crystal & symmetry & observed & theory & result \\
\hline
CdYCsSe3 & Cmcm & optical gap = 2.54 eV (for light along the 11.1 Å axis, at an unstated temperature, by optical absorption, on a single crystal) & HSE06 & calculated smallest direct band-gap energy Eg,dir 3.11 eV \\
CsZnAlF6 & Imma & - & HSE06 & calculated smallest direct band-gap energy Eg,dir 7.56 eV \\
ScAc2LuO6 & C2/m & - & HSE06 & calculated smallest direct band-gap energy Eg,dir 4.05 eV; mass per unit volume 8.80 g cm⁻³; decomposition energy (negative if stable) 138 meV per atom \\
V3PTe3 & P6_3/m & - & r2SCAN & calculated smallest direct band-gap energy Eg,dir 0.49 eV \\
BiNa2Sb & P2_1/c & - & HSE06 & calculated smallest direct band-gap energy Eg,dir 0.79 eV \\
WO2Cl2 & Pnma & WO2Cl2 (Cc): band gap = 2.8 eV (UV-vis diffuse reflectance) & PBE & calculated smallest direct band-gap energy Eg,dir 2.34 eV \\
AlY2O3Cl3 & C2/m & - & HSE06 & calculated smallest direct band-gap energy Eg,dir 5.32 eV \\
CsCuF4 & I4/mcm & - & HSE06 & calculated smallest direct band-gap energy Eg,dir 3.31 eV; mass per unit volume 4.71 g cm⁻³ \\